{"formula": "(11-20)-oriented AlBAs2 surface", "sg": "No. 160", "case": "5.5 Å film", "xc": "PBE", "E_vac − E_VBM [eV]": 4.31}
{"formula": "(100)-oriented HfGeO4 surface", "sg": "No. 65", "case": "12.9 Å film", "xc": "PBEsol", "E_vac − E_VBM [eV]": 7.86}
{"formula": "(110)-oriented rutile SnO2 surface", "sg": "No. 136", "case": "10.1 Å film", "xc": "r²SCAN", "E_vac − E_VBM [eV]": 7.56, "expt.": "SnO2 (P42/mnm): ionisation energy = 7.9 eV"}
{"formula": "(0001)-oriented beta-Sn3N4 surface", "sg": "No. 176", "case": "6.9 Å film", "xc": "LDA", "E_vac − E_VBM [eV]": 6.12, "expt.": "Sn3N4 (Fd-3m): ionisation energy = 5.9 eV (film)"}
{"formula": "(111)-oriented C surface", "sg": "No. 227", "case": "10.3 Å film, hydrogen-capped", "xc": "PBEsol+D3", "E_vac − E_VBM [eV]": 3.48}
{"formula": "(010)-oriented Ga3AlAs4 surface", "sg": "No. 8", "case": "8.2 Å film", "xc": "HSE06@PBE", "E_vac − E_VBM [eV]": 5.44}
{"formula": "(010)-oriented Al3PAs2 surface", "sg": "No. 44", "case": "6.0 Å film", "xc": "HSE06@PBE", "E_vac − E_VBM [eV]": 5.98}
{"formula": "PbCdTe2", "sg": "No. 160", "case": "free-standing 2D crystal, 1 layer", "xc": "LDA", "remark": "doubtful", "E_vac − E_VBM [eV]": 5.39}
{"formula": "(11-20)-oriented Ga3P2Sb surface", "sg": "No. 156", "case": "6.0 Å film", "xc": "HSE06", "E_vac − E_VBM [eV]": 5.50}
{"formula": "TiO2", "case": "(101) film, about 10 Å thick", "xc": "PBEsol", "E_vac − E_VBM [eV]": 6.75}
{"formula": "rock-salt BaS", "sg": "Fm-3m", "case": "(110) surface, 11.4 Å film", "xc": "PBE+D3(BJ)", "E_vac − E_VBM [eV]": 3.72, "expt.": "BaS (cubic, Fm-3m): ionisation energy = 4.9 eV (298 K, photoelectric threshold)"}
{"formula": "(100)-oriented SrAgSF surface", "sg": "No. 129", "case": "4.0 Å film", "xc": "r²SCAN", "E_vac − E_VBM [eV]": 4.76}
{"formula": "SnSb2Te4", "sg": "No. 166", "case": "free-standing 2D crystal, 2 layers", "xc": "r²SCAN+rVV10", "E_vac − E_VBM [eV]": 4.73}
{"formula": "(110)-oriented Zn3SO2 surface", "sg": "No. 36", "case": "5.1 Å film", "xc": "rev-vdW-DF2", "E_vac − E_VBM [eV]": 6.43}
{"formula": "MgCd2ZnTe4", "sg": "Cm", "case": "(010) surface, 6.9 Å film", "xc": "PBE", "E_vac − E_VBM [eV]": 5.37}
{"formula": "(110)-oriented R-Nb2O5 surface", "sg": "No. 12", "case": "11.0 Å film", "xc": "LAK", "E_vac − E_VBM [eV]": 6.99, "expt.": "Nb2O5 (phase not stated): ionisation energy = 7.79 eV"}
{"formula": "GaS", "sg": "No. 166", "case": "free-standing 2D crystal, 3 layers", "xc": "PBE+D3(BJ)", "E_vac − E_VBM [eV]": 5.79, "expt.": "GaS (P63/mmc): ionisation energy = 6.5 eV"}
{"formula": "(100)-oriented ZrTiO4 surface", "sg": "No. 51", "case": "3.9 Å film", "xc": "r²SCAN+rVV10", "E_vac − E_VBM [eV]": 7.37}
{"formula": "(11-20)-oriented N-phase NaNbO3 surface", "case": "8.2 Å film", "xc": "r²SCAN", "E_vac − E_VBM [eV]": 7.49}
{"formula": "(110)-oriented theta-Al2O3 surface", "sg": "No. 12", "case": "11.4 Å film", "xc": "HSE06@PBE", "E_vac − E_VBM [eV]": 7.83}
{"formula": "(11-20)-oriented MgZnO2 surface", "sg": "No. 156", "case": "6.6 Å film", "xc": "HSE06@PBE", "E_vac − E_VBM [eV]": 7.28}
{"formula": "Bi2InSbTe6", "sg": "No. 6", "case": "free-standing 2D crystal, 1 layer", "xc": "PBE+D3(BJ)", "remark": "doubtful", "E_vac − E_VBM [eV]": 5.25}
{"formula": "(010)-oriented Al6As2PSb3 surface", "sg": "No. 8", "case": "12.5 Å film", "xc": "PBEsol", "E_vac − E_VBM [eV]": 4.96}
{"formula": "CdSnO3", "sg": "C2/m", "case": "(100) surface, 5.8 Å film", "xc": "optB88-vdW", "E_vac − E_VBM [eV]": 7.09}